DFT results

PBE+U gives CoF6Sr2 [#64] a net magnetization of 0.33 μB per atom.

r²SCAN gives Al2Ir [#123] a softest optical mode frequency at q = 0 (negative if unstable) of 196.9 1/cm.

PBE gives B3 aluminium antimonide (+3% isotropic strain within the (110) plane) an effective mass of electrons of 0.06 m_e. In experiments on unstrained AlSb (F-43m), the electron mass is 0.39 m_e (300 K).

LDA gives Cd2Se3Sn [#139] a cell volume per atom of 23.0 Å3/atom.

PBE gives ordered Hf0.75Zr0.25O2 [#121] (+1% isotropic strain within the (001) plane) a lattice constant a of 5.139 Å, a lattice parameter c of 10.44 Å, a mass density of 9.090 g/cc, a mean nearest-neighbor separation of 2.074 Å, a minimum distance from O to its nearest neighbors of 2.069 Å and a longest O bond length in the first coordination shell of 2.091 Å.

PBE+rVV10L predicts that TaHfSi2 [P21/m] has an electronic density of states near the Fermi level (within about 0.2 eV) of 0.411 states/eV per atom.

LDA predicts that InSbSe3 [#160] (at p = 8 GPa) has an electronic density of states near the Fermi level (within about 0.2 eV) of 0.369 states/eV per atom.

mBJ predicts that CdMg3O6Zn2 [#8] has an effective mass of electrons of 0.42 m_e.

MACE-MPA-0+D3(BJ) (machine-learned potential) gives O6Pb2SnTi [#225] (remark: without LO-TO splitting) a highest optical phonon frequency at Γ of 772 1/cm.

PBE predicts that CoFe2Pd [#63] has an electronic density of states near the Fermi level (within about 0.2 eV) of 0.707 states/eV per atom, a spin polarization near the Fermi level of -58.29 % and a largest on-site spin moment of 2.728 Bohr magnetons.

SevenNet-l3i5 (machine-learned potential) gives HfSnO4 [P2/c] a formation energy of -2.58 eV/atom.

r2SCAN+D4 gives Mg2O3Zn [#164] (+0.8% [0001] uniaxial strain) a reciprocal of the direction-averaged inverse hole effective mass of 1.103 m_e, an E_strain of 0.603 meV atom⁻¹ and a stress along the uniaxial loading direction (positive for tension) of 2.586 GPa.

revPBE gives Ag3Pt [#221] a cell volume per atom of 17.6 Å3/atom.

LDA predicts that L12 Pd3Sc has a cell volume per atom of 14.9 Å3/atom. Experiment gives it a volume of 15.79 Å³/atom (diffraction).

LDA predicts that MnV [Pm-3m] has an electronic density of states near the Fermi level (within about 0.2 eV) of 0.372 states/eV per atom and a mean carrier speed at the Fermi energy of 5.061 10⁵ m/s.

PBEsol predicts that Mg4GeSiO8 [P3m1] (-1.6% uniaxial strain along [0001]) has an effective mass of electrons of 0.41 m_e.